Simulation summary

HISS gives BaBiSbZn [I4/mmm] a calculated band gap of 0.00 eV.

GW (G0W0@r2SCAN) gives a sheet of Ge4SSe2Te [Pm] (1 layer) a calculated band gap of 2.34 eV.

hybrid DFT (HSE06) gives Ca4Mg3 (10-10) [R-3] (8.6-Å-thick slab) a calculated band gap of 0.00 eV.

DFT-PBEsol predicts that FeAsSe [P21/c] has a calculated band gap of 0.57 eV. When it is measured, the band gap is 0.6 eV (Arrhenius slope of resistivity).

DFT (r2SCAN) predicts that Ag3AlAu4 (1 1 0) [P4/mmm] (8.4-Å-thick slab) has a calculated band gap of 0.00 eV.

vdW-DF3-opt2 predicts that Ag8Cu (1 0 0) [C2/m] (8.7-Å-thick slab) has a calculated band gap of 0.00 eV.

HISS gives V3Cr5 [P4/mmm] a calculated band gap of 0.00 eV.

hybrid DFT (HSE06) predicts that a (11-20)-cut slab of AlBaCu2 (thickness ≈ 13 Å, indices referred to the ordered cell, La substituted for the outermost Ba) has a calculated band gap of 0.00 eV.